Calculations on LaPdBi (F-43m) with r²SCAN+D4 yield an a-axis length of 6.903 Å. Measurements on it find a = 6.82 Å.
Calculations on elemental ruthenium with r²SCAN, at 300 K with vibrations yield a mean atomic volume of 14 Å³/atom. In experiments on it, the volume is 13.55 Å³/atom (diffraction).
Calculations on defect chalcopyrite cadmium indium telluride (based on the r²SCAN-rVV10 crystal structure) with CAM-B3LYP yield a computed minimum direct band gap of 3.94 eV. In the lab, it shows a smallest direct gap of 1.25 eV.
Calculations on hexagonal lutetium manganite (P63cm, #185) with r²SCAN+U yield an isotropic shear modulus of 80.1 GPa, an E_iso of 209 GPa, a ν_iso of 0.302, a C11 of 239 GPa, a C12 of 125 GPa and a C13 of 129 GPa.